Calculated properties

Q: What does DFT-r2SCAN give for trigonal Al2Re in #164 (remark: doubtful: it includes the strain energy of another functional's geometry)?
A: The formation energy from the elements is -0.20 eV per atom.

Q: What does PW91 give for monoclinic ordered CdSe0.25Te0.75 in #8?
A: The calculated energy gap is 0.45 eV.

Task: estimate the rev-vdW-DF2 result for AgPb4O4Cl in P4/n (-0.75% biaxial strain in the (001) plane).
Answer: cell parameter a 8.191 angstrom, unit-cell edge length c 6.325 angstrom, D_calc 8.109 g/cm3, mean nearest-neighbor separation 2.293 angstrom, min. Pb–1NN distance 2.238 angstrom and maximum distance from Pb to its first-shell neighbors 2.290 angstrom
In experiments on unstrained AgPb4O4Cl (P4/n), a = 8.197, c = 6.257 Å (diffraction).

Q: What does DFT-r2SCAN give for LaNdFeO4 in I4mm?
A: The magnetic moment per atom is 0.96 μ_B/atom.

Q: What does DFT-PBE give for beta-Zn2P2O7 in C2/m?
A: The D_calc is 4.100 g/cm3, the mean nearest-neighbor separation is 1.633 angstrom, the cell parameter a is 6.675 angstrom, the b-axis length is 8.390 angstrom, the unit-cell edge length c is 4.568 angstrom and the lattice angle β of the conventional cell is 105.2 deg.
Experimentally, Zn2P2O7 (α, C2/c) has a density of 4.13 g/cm³ (single crystal, X-ray density, X-ray diffraction).

Task: estimate the Stillinger-Weber (force field) result for trigonal CdZnSSe in #156 (+2.25% shear strain between [0001] and [11-20]).
Answer: energy relative to the unstrained structure 1.260 meV/atom and stress in shear 0.759 GPa

Q: What does DFT-PBE give for tetragonal Fe2As (-0.75% biaxial strain in the (001) plane)?
A: The volume per atom is 12.9 Å3/atom.
Measurements on unstrained Fe2As (P4/nmm) find a volume of 13.10 Å³/atom (diffraction).

Q: What does DFT-r2SCAN give for rhombohedral CrSnO3 in #146 (remark: not the ground state)?
A: The magnetic moment per atom is 0.01 μ_B/atom.

Q: What does DFT-PBE give for HfMoTiN3 in P3m1?
A: The density of electronic states g(E) within roughly 0.2 eV on either side of the Fermi level is 0.510 states/eV per atom.

Q: What does DFT-PBEsol give for Hg2ZnTe3 in C2?
A: The cell parameter a is 7.449 angstrom, the b-axis length is 4.572 angstrom, the unit-cell edge length c is 10.05 angstrom, the D_calc is 8.251 g/cm3, the mean nearest-neighbor separation is 2.686 angstrom and the lattice angle β of the conventional cell is 92.44 deg.

Task: estimate the PET-OMAD-S (machine-learned potential) result for tetragonal BaN2 in #139.
Answer: frequency of the lowest Γ-point optical mode (negative values denote imaginary frequencies) 218.6 cm⁻¹

Q: What does DFT-r2SCAN give for orthorhombic Ta2VC3 in #71 (-1.2% biaxial strain in the (001) plane)?
A: The cell parameter a is 3.062 angstrom, the b-axis length is 4.335 angstrom, the unit-cell edge length c is 9.362 angstrom, the D_calc is 11.99 g/cm3, the mean nearest-neighbor separation is 2.164 angstrom and the min. V–1NN distance is 2.160 angstrom.